Compound  Symmetry  Case  Functional  Result  observed
BaRh6B4  P6/mmm, no. 191  NSP calculation  r2SCAN  B_0 188 GPa  -
ScFe2B2  I4/mmm  no spin  r2SCAN  cell volume per atom 10.2 Å³ per atom  -
LiSnF3  R-3, no. 148  -  HSE06+D3  calculated band-gap energy 4.95 eV  -
Cs2KOsO6  Pmn2_1, no. 31  -  r2SCAN  cell volume per atom 18.7 Å³ per atom  -
ScCoGa5  P4/mmm, no. 123  -  r2SCAN  ρ_calc 6.81 g/cc; decomposition energy ΔE_d (compound minus competing phases) -25 meV atom⁻¹; cohesive energy E_c 3.71 eV/atom; electronic density of states at the Fermi level N(E_F) 0.29 per eV per atom  -
Tc2NiBe3  P6_3/mmc, no. 194  -  r2SCAN  net magnetization 0.00 Bohr magnetons per atom  -
4H-cadmium diiodide  -  -  optB86b-vdW  cell volume per atom 35.8 Å³ per atom  CdI2 (P3m1): volume = 35.47 Å³/atom (diffraction)
CsAgF3  Pm-3m, no. 221  -  r2SCAN  ρ_calc 5.73 g/cc; decomposition energy ΔE_d (compound minus competing phases) 10 meV atom⁻¹; cohesive energy E_c 3.31 eV/atom; electronic density of states at the Fermi level N(E_F) 0.30 per eV per atom  -
Hf2OsPtSb2  I-42d, no. 122  -  rev-vdW-DF2  E_form -0.70 eV/atom  -
Sr2CrO3  Immm, no. 71  -  r2SCAN+U  net magnetization 0.00 Bohr magnetons per atom  -
Sr2FeO4  P4/nmm, no. 129  -  r2SCAN+U+rVV10  calculated band-gap energy 0.00 eV  -
FeAlO2  R-3m, no. 166  -  r2SCAN+U  site magnetic moment (max.) 2.99 μB; saturation magnetization 0.87 T; magnitude of the spin polarization at the Fermi level 17 %; FM stabilisation energy against the most favourable competing order 6 meV per magnetic atom  -